hexagonal AuY$_{8}$ (space group P$\bar{6}$2m, #189)
functional: PBEsol
average volume per atom: 29 Å³ per atom

monoclinic O$_{6}$RuSr$_{2}$Zn (space group C2/m, #12)
functional: r²SCAN
average volume per atom: 12 Å³ per atom

hexagonal Co$_{6}$GeNi (space group P$\bar{6}$m2, #187)
functional: r²SCAN
average volume per atom: 11 Å³ per atom

trigonal ClEu$_{2}$H$_{3}$ (space group P$\bar{3}$m1, #164), +1.6% biaxial strain in the (0001) plane
functional: GAM
average volume per atom: 18 Å³ per atom

trigonal Ga$_{2}$Mg$_{2}$S$_{2}$Se$_{3}$ (space group P$\bar{3}$m1, #164)
functional: rev-vdW-DF2
average volume per atom: 22 Å³ per atom

Pt2Ge3 (space group P-3m1)
functional: SevenNet-0 (machine-learned potential)
average volume per atom: 18 Å³ per atom

tetragonal AlMg$_{2}$NaSe$_{4}$ (space group I$\bar{4}$2m, #121)
functional: PBEsol
average volume per atom: 26 Å³ per atom

orthorhombic Hg$_{2}$S$_{6}$SeTeZn$_{6}$ (space group Imm2, #44), -0.8% biaxial strain in the (001) plane
functional: PET-OMat-S (machine-learned potential)
average volume per atom: 23 Å³ per atom

monoclinic S$_{8}$Sn$_{3}$Zr (space group Cm, #8)
functional: rev-vdW-DF2
average volume per atom: 23 Å³ per atom

tetragonal Fe$_{5}$Mn$_{2}$Ni (space group P4mm, #99)
functional: MEAM (force field)
average volume per atom: 12 Å³ per atom

tetragonal BiIn$_{4}$S$_{3}$ (space group I4/mmm, #139)
functional: HSE06
average volume per atom: 25 Å³ per atom

A15 V3Sn (space group Pm-3n), -2.4% uniaxial strain along [111]
functional: PET-MAD-S 1.6 (machine-learned potential)
average volume per atom: 15 Å³ per atom
expt.: unstrained V3Sn (Pm-3n): volume 14.99 Å³/atom (diffraction)